With r²SCAN, we obtain for YNi2B (P6222) a computed band-gap energy of 0.00 eV.
Calculations on triclinic Cs$_2$TiSe$_2$S (P$\bar{1}$, triclinic) with HSE06 yield a computed band-gap energy of 2.22 eV.
With HSE06, we obtain for monoclinic C$_7$H$_5$FeNO$_5$ (P2$_1$/c, monoclinic) a computed band-gap energy of 1.51 eV.
With r²SCAN, we obtain for orthorhombic Y$_2$PdPtIn$_4$ (Amm2, orthorhombic) a computed band-gap energy of 0.00 eV.
With HSE06, we obtain for rhombohedral Tl$_3$Sc$_3$PaSe$_8$ (R$\bar{3}$m, rhombohedral) a computed band-gap energy of 1.40 eV.
Calculations on Cs2LuP2S7 (C2) with HSE06 yield a computed band-gap energy of 3.33 eV.
With HSE06, we obtain for RaAl2Sn2 (I4/mmm) a computed band-gap energy of 0.00 eV.
Calculations on cubic CsMgPO$_4$·6H$_2$O with HSE06 yield a computed band-gap energy of 6.44 eV.
With r²SCAN, we obtain for SrY2Ir9 (R-3m) a computed band-gap energy of 0.00 eV.
With HSE06, we obtain for monoclinic BaCuP$_2$ (P2/m, monoclinic) a computed band-gap energy of 0.00 eV.
With HSE06, we obtain for monoclinic Rb$_2$Np$_2$TiS$_6$ (C2/m, monoclinic) a computed band-gap energy of 0.42 eV.
Calculations on monoclinic Pd$_2$PtAg$_2$Au$_2$ (C2/m, monoclinic) with HSE06 yield a computed band-gap energy of 0.00 eV.
With HSE06, we obtain for Cs2UAs2S6 (C2/m) a computed band-gap energy of 1.82 eV.
With HSE06, we obtain for monoclinic K$_2$HgNpO$_6$ (C2/m, monoclinic) a computed band-gap energy of 0.43 eV.
With HSE06, we obtain for cubic KBa$_4$B$_3$N$_6$ (Im$\bar{3}$m, cubic) a computed band-gap energy of 3.08 eV.
With HSE06, we obtain for trigonal Rb$_3$Na$_2$TlBi$_2$ (P3m1, trigonal) a computed band-gap energy of 0.75 eV.
With HSE06, we obtain for orthorhombic Y(CN$_2$)F (Cmcm, orthorhombic) a computed band-gap energy of 4.08 eV.
Calculations on monoclinic lanthanum tungsten nitride (C2/c, monoclinic) with HSE06 yield a computed band-gap energy of 3.42 eV. In the lab, LaWN3 (R3c) shows a band gap of 1.2 eV (powder).
With HSE06, we obtain for TlMnGe2Br8 (P-1) a computed band-gap energy of 0.81 eV.
Calculations on tetragonal TiCoPdCu (P4mm, tetragonal) with r²SCAN yield a computed band-gap energy of 0.00 eV.
With HSE06, we obtain for MgCdZn2Te4 (I-42m) a computed band-gap energy of 2.24 eV.
Calculations on monoclinic Sn$_2$O(C$_4$O$_4$)·H$_2$O (C2/m, monoclinic) with HSE06 yield a computed band-gap energy of 3.13 eV.
With HSE06, we obtain for Na3OI (Pm-3m) a computed band-gap energy of 3.48 eV.
Calculations on tetragonal CrTi$_4$N$_5$ (I4/mmm, tetragonal) with HSE06 yield a computed band-gap energy of 0.00 eV.
Calculations on NiW3(PO4)6 (P1) with HSE06 yield a computed band-gap energy of 1.20 eV.
With r²SCAN, we obtain for hexagonal Ba$_2$Mg$_{12}$Au$_7$ (P$\bar{6}$, hexagonal) a computed band-gap energy of 0.00 eV.
With HSE06, we obtain for Ni2RhSe2 (P-1) a computed band-gap energy of 0.00 eV.
Calculations on orthorhombic BiCr$_2$IrO$_8$ (Cmmm, orthorhombic) with HSE06 yield a computed band-gap energy of 0.64 eV.
With HSE06, we obtain for monoclinic LiOsO$_4$ (P2/c, monoclinic) a computed band-gap energy of 0.00 eV.
Calculations on Pd6SnTe (P4/mmm) with HSE06 yield a computed band-gap energy of 0.00 eV.
Calculations on GaSiAsS (P3m1) with r2SCAN+rVV10 yield a computed band-gap energy of 1.33 eV.
Calculations on K2UF6 (P-62m) with HSE06 yield a computed band-gap energy of 3.56 eV.